Computed values

Within PBEsol, CdO in Fm$\bar{3}$m is found to have a bulk modulus B of 146 GPa. Experiment gives CdO (Fm-3m) a bulk modulus of 147 GPa (powder, high-pressure X-ray diffraction).
GaBAs$_2$ in R3m (-1.5% uniaxial strain along [0001]) was studied in PBEsol, where its lowest optical-branch frequency at the BZ center (negative for an imaginary mode) equals 76.40 1/cm.
Within HSE06, AlBAs$_2$ in R3m (-0.8% biaxial strain in the (0001) plane) is found to have a calculated direct gap E$_g$,dir of 1.407 eV.
Within GW (G0W0 from LDA), tetragonal PbTiO$_3$ (-3% biaxial strain in the (001) plane) is found to have a calculated energy band gap of 3.4 eV.
ScGa2AlN4 in Cmmm was studied in r2SCAN, where its electron effective mass m* equals 0.22 mₑ.
Within GFN1-xTB (tight binding), wurtzite BP in P63mc (at 4 GPa) is found to have an atomic volume of 12 Å^3/atom. When BP (F-43m) at ambient pressure is measured, the volume is 11.77 Å³/atom (diffraction).
In$_2$AlN$_3$ in P$\bar{3}$m1 (+1.2% uniaxial strain along [0001]) was studied in GLLB-SC (remark: doubtful), where its hole eff. mass (directional harmonic avg.) equals 0.740 mₑ.
V$_2$CN in P$\bar{6}$m2 was studied in PBEsol (remark: without LO-TO splitting), where its maximum zone-center phonon frequency (no LO-TO splitting) equals 709 1/cm.